With DFT (LDA), we obtain for the (0001) surface plane of FeRu3 intermetallic (space group P63/mmc, no. 194) (8.3 Å thin film) (remark: doubtful) a WF of 5.38 eV.
With DFT-PBE, we obtain for the (0001) surface of trigonal Te (space group P3121) (13.9 Å film) a WF of 4.54 eV. As measured, Te (P3121) has a work function of 4.95 eV.
With DFT-PBEsol, we obtain for the (010) surface plane of titanium vanadium oxide (TiVO4) (space group Cmmm, no. 65) (6.6 Å thin film) a WF of 5.23 eV.
Calculations on a (110) film of MnZnS2 (about 7 Å thick ({100} on the underlying cubic axes), with Sn for the outermost Mn) with DFT-r2SCAN yield a WF of 3.85 eV.
Calculations on the (001) surface plane of CuAu2 intermetallic (space group C2/c, no. 15) (6.8 Å thin film) with DFT (LDA) yield a WF of 5.54 eV.
Calculations on the (100) surface plane of CaBe2Ge2-type LaNi2As2 (6.4 Å thin film) with DFT-PBE yield a WF of 3.89 eV.
Calculations on a sheet of CrPI (space group R3m) (1 layer) with DFT (LDA) (remark: doubtful) yield a WF of 4.66 eV.
Calculations on a freestanding sheet of Bi2In2As3Br3 (space group Cm, no. 8) (N = 2 layers) with PBE+D3(BJ) (remark: doubtful) yield a WF of 5.24 eV.
Calculations on the (100) surface plane of Ga3SbS4 (space group I4/mmm, no. 139) (11.0 Å thin film) with DFT-PBE yield a WF of 4.19 eV.
Calculations on a (100)-oriented slab of magnesium iron fluoride (MgFeF4) (thickness ≈ 10 Å, indexed as {110} in the underlying tetragonal cell, Cl substituted for the outermost F) with DFT-r2SCAN yield a WF of 5.93 eV.
Calculations on the (0001) surface of Cu3Sn (space group P63/mmc) (6.3 Å film) with r2SCAN+SOC (remark: doubtful: the k-mesh, or the interpolation on it, may be too coarse) yield a WF of 4.68 eV.
With DFT-PBE, we obtain for the (100) surface of CoPtNi (space group P4/nmm) (6.6 Å film) a WF of 4.39 eV.
With DFT-PBE, we obtain for the (11-20) surface of Mo3CrN4 (space group P-6m2) (7.0 Å film) (remark: doubtful) a WF of 4.24 eV.
Calculations on the (11-20) surface of ZrMoN2 (space group P-6m2) (4.4 Å film) with DFT-PBEsol yield a WF of 3.67 eV.
Calculations on the (110) surface plane of Rh2CdPb3 intermetallic (space group Fmm2, no. 42) (7.5 Å thin film) with DFT-PBE yield a WF of 3.99 eV.
Calculations on the (100) surface plane of BaNi2AsP (space group I4mm, no. 107) (4.0 Å thin film) with DFT-PBEsol yield a WF of 4.50 eV.